{"compound": "Ag2TiF6", "space_group": "P-31m", "method": "DFT-r2SCAN", "volume [Å³/atom]": 14}
{"compound": "MgSc2Se2Te2", "space_group": "P1", "method": "DFT-r2SCAN", "remark": "doubtful", "hole mass (harmonic mean over directions) [m_e]": 2.575}
{"compound": "trigonal AlMg6Pd2", "space_group": "P-3m1", "method": "WC", "density of states within about 0.2 eV of the Fermi level [states/eV per atom]": 0.282}
{"compound": "orthorhombic Al2Ga2N3Sb", "space_group": "Amm2", "method": "DFT-PBEsol", "remark": "doubtful", "density of states within about 0.2 eV of the Fermi level [states/eV per atom]": 0.225}
{"compound": "hexagonal Cd2InN", "space_group": "P63/mmc", "method": "HSE12s", "theoretical band gap [eV]": 0.0}
{"compound": "GaVO4", "space_group": "Fd-3m", "method": "DFT-HSE06", "bulk modulus [GPa]": 198}
{"compound": "cubic CsGaH4", "space_group": "F-43m", "method": "DFT-r2SCAN", "volume [Å³/atom]": 20}
{"compound": "tetragonal AgAsIn2Te2", "space_group": "I-4m2", "method": "PET-MAD-S 1.6 (machine-learned potential)", "remark": "without LO-TO splitting", "highest zone-center phonon [cm-1]": 204}
{"compound": "tetragonal Al3MgSr", "space_group": "I-4m2", "method": "SevenNet-0 (machine-learned potential)", "lowest optical phonon at the zone centre (negative if imaginary) [cm⁻¹]": 85.77}
{"compound": "InB3Sb4", "space_group": "Cm", "method": "r2SCAN+rVV10", "remark": "doubtful: it includes the strain energy of another functional's geometry", "formation energy [eV/atom]": 0.4}
{"compound": "cubic Au3Rh", "space_group": "Pm-3m", "method": "DFT-r2SCAN", "volume [Å³/atom]": 17}
{"compound": "cubic H6SnSr", "space_group": "Fm-3m", "method": "DFT-PBEsol", "hole mass (harmonic mean over directions) [m_e]": 0.872, "shear modulus (Hill average) [GPa]": 10.66, "Young's modulus (Hill average) [GPa]": 28.10, "elastic constant C11 [GPa]": 68.26, "elastic constant C12 [GPa]": 4.53}
{"compound": "Hf4ZrN4", "space_group": "I4/m", "method": "DFT-r2SCAN", "remark": "without LO-TO splitting", "highest zone-center phonon [cm-1]": 532}
{"compound": "tetragonal Fr2I2K2O", "space_group": "I4/mmm", "method": "DFT-PBEsol", "remark": "doubtful", "static dielectric constant": 7}
{"compound": "monoclinic Au2Cu3Sn", "space_group": "C2/m", "system": "ε_biax = -3% in the (010) plane", "method": "WC", "density of states within about 0.2 eV of the Fermi level [states/eV per atom]": 0.315}
{"compound": "antifluorite Li2S", "space_group": "Fm-3m", "method": "PET-OMAD-S (machine-learned potential)", "volume [Å³/atom]": 15, "measured": "volume 15.62 Å³/atom (diffraction)"}
{"compound": "tetragonal GeO4Si", "space_group": "I41md", "system": "uniaxial strain ∥ [110]: -2%", "method": "DFT-r2SCAN", "theoretical smallest direct gap [eV]": 4.112}
{"compound": "tetragonal AuInPd2", "space_group": "P4mm", "method": "MACE-MPA-0 (machine-learned potential)", "lowest optical phonon at the zone centre (negative if imaginary) [cm⁻¹]": 76.96}
{"compound": "trigonal MgPb2S2Se", "space_group": "P-3m1", "method": "DFT-PBEsol", "remark": "doubtful: the gap is so narrow that the bands may be inverted", "electron effective mass [m_e]": 0.25}
{"compound": "W3Ta2Mo7", "space_group": "Immm", "method": "PET-OMAD-S (machine-learned potential)", "formation energy [eV/atom]": -0.1}
{"compound": "orthorhombic Ag5Pd", "space_group": "Cmmm", "system": "ε_biax = +0.8% in the (100) plane", "method": "EAM (force field)", "lowest optical phonon at the zone centre (negative if imaginary) [cm⁻¹]": 90.26}
{"compound": "rhombohedral O3PbTi", "space_group": "R3m", "method": "DFT-HSE06", "theoretical smallest direct gap [eV]": 3.654}
{"compound": "cubic Cu2LaMg", "space_group": "Fm-3m", "system": "ε_biax = +2.4% in the (111) plane", "method": "HSE12s", "remark": "doubtful", "energy relative to the unstrained cell [meV/atom]": 2.891}
{"compound": "rhombohedral BeS3Te2Zn4", "space_group": "R3m", "method": "DFT-r2SCAN", "electron effective mass [m_e]": 0.20}
{"compound": "trigonal BaMg2N2", "space_group": "P-3m1", "system": "under an applied pressure of 12 GPa", "method": "MS-B86bl", "volume [Å³/atom]": 14}
{"compound": "Ga6Sb3Se2S", "space_group": "C2/m", "method": "DFT-PBEsol", "volume [Å³/atom]": 21}
{"compound": "trigonal CGaTaTi", "space_group": "P-3m1", "method": "DFT-HSE06", "theoretical band gap [eV]": 0.0}
{"compound": "AgAu2TeSe3I", "space_group": "Cm", "system": "+3% uniaxial strain along [001], other dimensions held", "method": "r2SCAN+SOC", "theoretical smallest direct gap [eV]": 0.784}
{"compound": "tetragonal NbPt4V3", "space_group": "I4/mmm", "method": "AM05", "remark": "doubtful: it includes the strain energy of another functional's geometry", "formation energy [eV/atom]": -0.6}
{"compound": "hexagonal C8Cs", "space_group": "P6/mmm", "method": "MACE-MPA-0 (machine-learned potential)", "formation energy [eV/atom]": -0.2, "measured": "C8Cs (phase not stated): formation enthalpy -84.5 kJ/mol (from graphite and excess metal)"}
{"compound": "monoclinic CoPt3", "space_group": "C2/m", "system": "ε_biax = +1.2% in the (001) plane", "method": "PET-OMat-S (machine-learned potential)", "remark": "without LO-TO splitting", "highest zone-center phonon [cm-1]": 194}
{"compound": "orthorhombic Hg3PbS2Te2", "space_group": "Amm2", "method": "DFT-PBEsol", "remark": "doubtful", "mean electronic relative permittivity": 14.74, "long-wavelength refractive index (mean over directions)": 3.839}